PBE run on LaIn3 (Pm-3m) finished: cell volume per atom = 28 Å^3/atom
GFN1-xTB (tight binding) run on InGa5N6 (P3m1) finished: cell volume per atom = 14 Å^3/atom
LDA run on MgCd2PAs (P3m1) finished: cell volume per atom = 20 Å^3/atom
PBEsol run on Sr2CdReO6 (Fm-3m) finished: cell volume per atom = 14 Å^3/atom
PBE run on Ge3Si3N8 (Cc), under 10 GPa finished: cell volume per atom = 11 Å^3/atom
PBEsol run on NiAs-type SnCu, uniaxially strained by -1.5% along [0001] finished: cell volume per atom = 18 Å^3/atom; vs expt.: unstrained SnCu (P63/mmc): volume = 19.33 Å³/atom (diffraction)
SevenNet-l3i5+D3(BJ) (machine-learned potential) run on InAgSi2O6 (I-42m) finished: cell volume per atom = 9 Å^3/atom
PET-OMAD-S (machine-learned potential) run on Ba2ZrPbO6 (P4/mmm), P4/mmm order with 33% unlike pairs finished: cell volume per atom = 15 Å^3/atom